DFT results

r2SCAN+U with independent particles and r2SCAN+U's gap gives Sr₃Cr₂O₈ (strontium chromium oxide) in R-3m, rhombohedral (cell and ions relaxed in r2SCAN+U) (remark: at long wavelengths) a RI of 2.34 and a refractive index anisotropy (Δn) of 0.148.
BLYP gives ZrAu₂ intermetallic in I4/mmm, tetragonal a formation energy from the elements of -0.6 eV atom⁻¹.
In experiments on V2CAs (P63/mmc), a = 3.11, c = 11.3 Å (MAX phase). PBE0 gives V₂CAs MAX phase a cell length a of 3.081 Å and a unit cell dimension c of 11.140 Å.
Experiment gives Co3O4 (Fd-3m) a volume of 9.43 Å³/atom (301 K, diffraction). BEEF-vdW gives Co3O4 in Fd-3m an atomic volume of 10 Å3/atom.
r2SCANh gives Hg₃AsS₄Br in P6₃mc, hexagonal (with r2SCAN cell and atomic positions) a calculated Eg^dir of 2.58 eV.
Measurements on Co2Si (Pnma) find a volume of 10.89 Å³/atom (diffraction). rVV10 gives orthorhombic Co₂Si an atomic volume of 11 Å3/atom.
PBE+D3 gives mullite-type BiMn₂O₅ a C33 of 271 GPa, a C44 of 79.1 GPa and a C66 of 68.2 GPa.
As measured, ThC (Fm-3m) has a formation enthalpy of -29.6 kcal/mol (298.15 K, combustion calorimetry). rev-vdW-DF2 predicts that rock salt ThC in Fm-3m, cubic has a formation energy from the elements of -0.4 eV atom⁻¹.
In experiments on Be3Al2Si6O18 (P6/mcc), the C33 is 283.4 GPa (hexagonal, single crystal, 298 K), the C44 is 65.3 GPa (beryl, single crystal, 298 K) and the C66 is 91 GPa (beryl, single crystal, adiabatic). HSE06+D3 predicts that Be3Al2Si6O18 in P6/mcc has a C33 of 293 GPa, a C44 of 65.3 GPa and a C66 of 90.4 GPa.
In experiments on MgF2 (P42/mnm), the shear modulus is 54.66 GPa (tetragonal), the Young's modulus is 138 GPa (298 K), the Poisson's ratio is 0.269, the C11 is 138 GPa (single crystal), the C12 is 90.03 GPa (single crystal, 300 K) and the C13 is 62 GPa (single crystal). DFT-PBEsol gives tetragonal MgF₂ a polycrystalline shear modulus G of 50.6 GPa, an effective isotropic Young modulus Y of 129 GPa, an isotropic Poisson's ratio of 0.280, a C11 of 133 GPa, a C12 of 87.8 GPa and a C13 of 62.1 GPa.
optB88-vdW gives PbFeO(BO3) in Pnma (remark: in its own antiferromagnetic order) a net spin moment of 0.0 Bohr magnetons per atom.
rVV10 gives defect chalcopyrite ZnGa₂S₄ in I-4, tetragonal an atomic volume of 21 Å3/atom.
B3LYP predicts that Lu2O3 in Ia-3 has a C33 of 239 GPa, a C44 of 82.1 GPa and a C66 of 82.1 GPa.
In the lab, Sr (Fm-3m) shows a shear modulus of 6.03 GPa (α (A1), 298 K), a Young's modulus of 16 GPa (fcc), a Poisson's ratio of 0.28 (fcc, polycrystal, derived from measured elastic moduli), a C11 of 14.7 GPa (single crystal, 298 K) and a C12 of 12.04 GPa (from measured phonon spectra). hybrid DFT (HSE06) predicts that face-centered cubic Sr has a polycrystalline shear modulus G of 4.60 GPa, an effective isotropic Young modulus Y of 12.1 GPa, an isotropic Poisson's ratio of 0.319, a C11 of 14.5 GPa, a C12 of 9.5 GPa and a C13 of 9.5 GPa.
r2SCAN+rVV10 gives zircon-type ErPO₄ an ω_max(Γ) with LO-TO splitting of 1197 cm^-1.
Measurements on PtCu3 (Pm-3m) find a = 3.682 Å (ordered Cu3Au type). DFT (r2SCAN) predicts that L12 PtCu₃ has a cell length a of 3.690 Å.
Measurements on LaAlO3 (R-3c) find a bulk modulus of 195.8 GPa (average of Carpenter et al.'s measured elastic constants). rev-vdW-DF2 predicts that rhombohedral LaAlO₃ has a bulk elastic modulus of 190 GPa.
Experiment gives RhSe2 (Pa-3) a volume of 17.84 Å³/atom (diffraction). r2SCAN+D3 gives pyrite-type RhSe₂ an atomic volume of 18 Å3/atom.
As measured, LaSi2 (I41/amd) has a = 4.27, c = 13.74 Å (ThSi2 type). SCAN predicts that α-ThSi2-type LaSi2 in I41/amd has a cell length a of 4.383 Å and a unit cell dimension c of 13.549 Å.
When K3Ta2AsSe11 (Cc) is measured, the volume is 27.78 Å³/atom (diffraction). DFT (r2SCAN) predicts that K₃Ta₂AsSe₁₁ in Cc, monoclinic has an atomic volume of 29 Å3/atom.
DFT (LDA) predicts that BaY2CuO5 in Pnma has a calculated Eg^dir of 0.64 eV.
In the lab, WSi2 (I4/mmm) shows a formation enthalpy of -22.2 kcal/mol (298 K). OFR2 gives tetragonal WSi₂ a formation energy from the elements of -0.3 eV atom⁻¹.
Experimentally, CeO2 (Fm-3m) has a formation enthalpy of -1088.7 kJ/mol (cerianite, 298.15 K). BLYP predicts that ceria (CeO2) in Fm-3m has a formation energy from the elements of -3.6 eV atom⁻¹.
In the lab, Y3Al5O12 (Ia-3d) shows a shear modulus of 115.7 GPa (ceramic), a Young's modulus of 300 GPa (ceramic), a Poisson's ratio of 0.25 (garnet, single crystal, average from measured elastic constants, Brillouin scattering), a C11 of 328.1 GPa (single crystal) and a C12 of 111 GPa (single crystal, 300 K). PBE+D3 predicts that yttrium aluminum garnet (Y₃Al₅O₁₂) has a polycrystalline shear modulus G of 106 GPa, an effective isotropic Young modulus Y of 264 GPa, an isotropic Poisson's ratio of 0.250, a C11 of 315 GPa, a C12 of 107 GPa and a C13 of 107 GPa.